CrCa2O4 (No. 139); DFT (PBE); average volume per atom 11.9 Å³ per atom
Bi3InO4Se2 (Amm2); MACE-MPA-0 (machine-learned potential) (remark: without LO-TO splitting); ω_max(Γ) 484 cm⁻¹
BiSbAs2O10 (No. 2), +1% biaxial strain in the (100) plane; DFT (PBE); longest Bi bond length in the first coordination shell 2.192 Å; strain along the (100) plane normal -0.485 %
Ga2AlPSb2 (Imm2); PET-OMat-S (machine-learned potential); shear modulus (VRH average) 32.68 GPa; modulus of elasticity (Hill average) 81.39 GPa; Poisson's ratio from the Hill-averaged bulk and shear moduli 0.245; empirically estimated Vickers hardness 4.935 GPa; polycrystalline longitudinal sound velocity 4.604 km/s; isotropic aggregate VS 2.675 km/s
Mg4SSeTe2 (No. 6); DFT (PBEsol); density 3.385 g cm⁻³; mean distance to the closest neighbouring atom 2.567 Å
NiPt (R-3m); DFT (PBEsol); lattice parameter a 2.681 Å; c-axis length 12.56 Å; density 16.17 g cm⁻³; mean distance to the closest neighbouring atom 2.604 Å
1T-FeI2, +2% uniaxial strain along [11-20]; rev-vdW-DF2; average volume per atom 30.3 Å³ per atom
Sn3S2Se4 (No. 12), +1% biaxial strain in the (100) plane; PBE0@PBE; computed minimum vertical band gap 1.928 eV
rhombohedral GeTe; SevenNet-l3i5 (machine-learned potential) (remark: without LO-TO splitting); ω_max(Γ) 138 cm⁻¹; vs experiment: highest zone-centre phonon = 123 cm⁻¹ (Raman)
InGaTe2 (R3m); DFT-LDA; softest optical mode frequency at q = 0 (negative if unstable) 38.25 cm⁻¹
Zr2LaKO6 (No. 25), at 2 GPa; DFT (PBEsol); longest K bond length in the first coordination shell 3.534 Å; change in cell volume -1.344 %
Au2Sc (No. 139), on the lattice of ScCu2; DFT (PBEsol); computed bandgap 0.00 eV
Pb2ScKO6 (No. 38), at 10 GPa; DFT (r2SCAN); average volume per atom 14.0 Å³ per atom
Li3InAs2Mo2O14 (No. 2); DFT (PBE); density 4.236 g cm⁻³; mean distance to the closest neighbouring atom 1.805 Å; lattice parameter a 5.379 Å; b lattice parameter 5.556 Å; c-axis length 10.04 Å; average In-site bond length (6 nearest neighbors) 2.170 Å
SnSi7 (Pmm2); GFN1-xTB (tight binding); bulk elastic modulus 83 GPa
B3NAsSb (No. 156); DFT (PBE); heat of formation 0.52 eV per atom